Simulation summary

crystal  space group  case  functional  result  observed
Bi1 Mn1 O5 Sn1  #12  -  PBE+U  E_f -1.50 eV atom⁻¹  -
scandium niobate (ScNbO4)  #115  at the lattice parameters of YNbO4  HSEsol  calculated minimum direct band gap 3.317 eV  ScNbO4 (P2/c): optical gap 4.8 eV (from a fit with excitons, not a Tauc plot, at room temperature, by diffuse reflectance, on a powder)